First-principles data

Within r2SCAN+rVV10, Hf₄MnBi₂ [I4/mcm, no. 140] is found to have a magnetic moment of 0.00 μ_B/atom. ScTi2Sn [Cmcm] was studied in r2SCAN+rVV10, where its ⟨γ⟩_Wulff equals 1.59 J/m², its fraction of the Wulff shape covered by the predominant {hkl} family equals 34 %, its Wulff shape flatness equals 1.1, its Wulff shape elongation equals 1, its degree of sphericity of the equilibrium crystal habit equals 0.94 and its energy of formation of a 5 nm nanocrystal equals -0.135 eV/atom. Measurements on MgTe (P63mc) find a volume of 32.42 Å³/atom (diffraction). Within r2SCAN+rVV10, MgTe [F4̄3m, no. 216] (spin polarization neglected) is found to have a volume per atom of 33.4 A^3/atom. Pt₃SnBi₅ [P31m, no. 157] was studied in r2SCAN meta-GGA, where its formation energy from the elements equals -0.24 eV/atom. An Al interstitial (Alᵢ) in Ti₃Se [Cmcm, no. 63] was studied in r2SCAN meta-GGA (remark: with one Se atom pushed out of its site), where its insertion voltage for a single Al atom equals -0.59 V and its partial atomic volume of a single added Al atom equals 22.9 Å3. Co₂InGe [Fm3̄m, no. 225] was studied in r2SCAN meta-GGA, where its largest site-resolved magnetic moment equals 0.96 μ_B, its Js equals 0.36 T, its abs((N_↑ − N_↓)/(N_↑ + N_↓)) at EF equals 9 % and its E(lowest non-FM order) − E(FM) equals 49 meV per magnetic atom. Within r2SCAN+rVV10, SbXe₈I₇F₅₆ [I4, no. 79] is found to have a crystallographic density Dx of 4.34 g/cm^3, an E_compound − E_competing phases of 15 meV per atom and an E_coh of 2.31 eV/atom. A dilute Ge solute in Ta5Si3N [P63/mcm] was studied in r2SCAN meta-GGA, where its solution enthalpy ΔH_sol of germanium equals 0.14 eV, its ΔH_sol(Ge) at saturation equals 0.14 eV and its Ge impurity relaxation volume Ω_rel equals 1.7 Å3. A (100)-oriented surface of body-centered cubic Ba was studied in r2SCAN meta-GGA, where its surface formation energy equals 0.34 J/m². Gd₄PbSb₂ [I4̄2d, no. 122] was studied in r2SCAN+rVV10, where its mean E_vac for a set of vacancies equals 1.72 eV. Within r2SCAN+D4, Sb2TeSe2 [R3m] is found to have a vacuum level offset ΔE_vac between the two sides of an isolated layer of 0.55 eV. Within r2SCAN+rVV10, Mn₂Pd₅Au₅ [C2/m, no. 12] is found to have a formation energy from the elements of -0.29 eV/atom. Within a fit to the RPA's screening (on r2SCAN's bands), Mg₂Sn₂As₃P [C2, no. 5] is found to have an inverse screening length of 1.14 Å⁻¹. In experiments on LaBN2 (P-1), the volume is 12.64 Å³/atom (diffraction). Within r2SCAN meta-GGA, LaBN2 [R-3c] is found to have a volume per atom of 13.0 A^3/atom. Within r2SCAN meta-GGA, Fe₃Ga₂Si₄ [Cmcm, no. 63] is found to have a crystallographic density Dx of 6.31 g/cm^3, an E_compound − E_competing phases of 90 meV per atom, an E_coh of 4.40 eV/atom and an electronic density of states at the Fermi level N(EF) of 0.20 per eV per atom. low-temperature Mn₄Al₁₁ was studied in r2SCAN meta-GGA, where its shear modulus equals 79 GPa and its Young's modulus of elasticity equals 184 GPa. Within r2SCAN meta-GGA, a neutral missing Fe atom (v_Fe) in Hf₃MnFe₈ [P3m1, no. 156] is found to have a change in net magnetic moment per vacancy of -1.71 μ_B. A (001)-oriented surface of Na₂BeSiO₄ [P2₁/c, no. 14] was studied in r2SCAN meta-GGA, where its cation-site H₂O adsorption energy equals -0.79 eV, its cation-site NH₃ adsorption energy equals -0.65 eV and its adsorption energy difference (H₂O minus NH₃) at a metal or metalloid cation site equals -0.14 eV. Within r2SCAN meta-GGA, a (101̄0)-oriented surface of Zr₅Pb₃Sn [P6₃/mcm, no. 193] (remark: on (10−10), next to Zr) is found to have a r²SCAN barrier height ΔE‡ for dissociating adsorbed H₂ of 0.08 eV, a final-state energy for H₂ dissociation onto adjacent sites (r2SCAN) of -1.45 eV and a r²SCAN transition state energy for dissociative chemisorption of H₂ of -0.20 eV. V₅Pt [C2/m, no. 12] was studied in r2SCAN meta-GGA, where its bulk modulus K equals 222 GPa. Cu₂Mg₂₈InAlO₃₂ [Cmmm, no. 65] (temperature: 300, carriers: electrons, doping: 19) was studied in r2SCAN meta-GGA, where its effective POP energy equals 78 meV and its longitudinal elastic constant cl (input to AMSET) equals 322 GPa. Within r2SCAN meta-GGA, TiAl2Si [I-4m2] is found to have a ⟨γ⟩_Wulff of 1.445 J/m², a Wulff shape flatness of 1, a Wulff shape elongation of 1.13, a degree of sphericity of the equilibrium crystal habit of 0.92 and an energy of formation of a 5 nm nanocrystal of -0.247 eV/atom. A (010)-oriented surface of Ca₂Ga₂O₅ [Ima2, no. 46] was studied in RPBE (remark: on (010), with the saddle 0.61 eV below the gas), where its dissociative adsorption barrier of gas-phase NH₃ (RPBE) equals 0.00 eV. Within r2SCAN+rVV10, Hg₁₂Be₃Se₁₅S [P1, no. 1] (spin polarization neglected) is found to have a calculated band gap of 0.10 eV. Within r2SCAN meta-GGA, a (103)-oriented surface of NdPt₂AlSi [P4/nmm, no. 129] is found to have a hydrogen adsorption energy calculated with the r²SCAN functional of -0.70 eV, a ΔE_ads(OOH) at the r²SCAN level of 1.643 eV and a ΔE(H*) − ΔE(OOH*) computed with r2SCAN of -2.34 eV. ZnGaAlO₄ [Imma, no. 74] was studied in r2SCAN meta-GGA, where its bulk modulus K equals 204 GPa. KAgTe [P4/nmm] was studied in DD-RSH-CAM with spin-orbit coupling, where its calculated bandgap difference (lowest direct − fundamental, DD-RSH-CAM) equals 0.00 eV. Within DD-r2SCANH with spin-orbit coupling, Bi₂OF₄ [C2/c, no. 15] is found to have a DD-r2SCANH minimum direct gap minus fundamental gap of 0.05 eV. Within r2SCAN+D4, Ge₅As₂Te₈ [P3̄m1, no. 164] is found to have an E_exf of 17.9 meV/Å². Within r2SCAN+U, SmMn₂O₅ mullite (remark: 4f moments left out) is found to have a magnetic moment of 0.00 μ_B/atom. V₃Cr₃Ge₂ [R32, no. 155] (spin polarization neglected) was studied in r2SCAN meta-GGA, where its formation energy from the elements equals -0.21 eV/atom. Within r2SCAN meta-GGA, the (211) surface of cubic perovskite SrFeO3 [Pm-3m] (remark: on (211)) is found to have a dissociative adsorption barrier of gas-phase NH₃ (r2SCAN) of 0.00 eV.